Simulation summary

## CsCrS2O8 (P-3)
GGA-PBEsol results
average volume per atom: 14.8 A^3/atom

## Cd2Ga2O5 (R3m), +3.6% shear strain between [0001] and [11-20]
r²SCAN results
mean nearest-neighbour (NN) spacing: 2.037 Å
min. O–1NN distance: 1.898 Å
longest O bond length in the first coordination shell: 2.212 Å

## Hf5In11 (P4mm)
GGA-PBEsol results
D(E) averaged from about 0.4 eV below to about 0.4 eV above EF: 0.411 states/eV per atom

## Au3Ag2Zn (Cmmm)
OFR2 results
D(E) averaged from about 0.4 eV below to about 0.4 eV above EF: 0.275 states/eV per atom

## Cr3Se4 (P-1), +3% biaxial strain in the (001) plane
HSE results
net magnetic moment μ: 0.00 μB/atom

## In6GaP7 (R3)
HISS results
conduction-band effective mass: 0.11 m_e

## La4Ir3Si (Pmm2), at 3 GPa
vdW-DF-cx results
D(E) averaged from about 0.2 eV below to about 0.2 eV above EF: 0.608 states/eV per atom

## rock salt thorium monosulfide
r2SCAN+rVV10 results
remark: doubtful
average electron speed at the Fermi level: 5.410 10⁵ m/s

## Cr4Fe (I4/m)
MEAM (force field) results
G_VRH: 102.4 GPa
VRH-averaged elastic modulus E: 260.4 GPa
elastic constant C11: 322.7 GPa
elastic constant C12: 123.0 GPa
elastic constant C13: 123.7 GPa
elastic constant C33: 327.1 GPa

## BaVAs2O8 (C2/m)
r²SCAN results
computed Eg: 0.60 eV

## C6H6N4O2 (P-1)
HSE06+D3 results
unit cell dimension a: 5.025 Å
cell parameter along the b axis: 7.034 Å
c lattice constant: 10.08 Å
mass per unit volume: 1.665 g/cm³
mean nearest-neighbour (NN) spacing: 1.150 Å
min. N–1NN distance: 1.011 Å
measured: a = 5.025, b = 7.098, c = 10.12 Å (single crystal, 153 K, single-crystal diffraction, on the paper's own axes)

## RhBiTe (P213), at 3 GPa
HSE results
computed Eg: 0.40 eV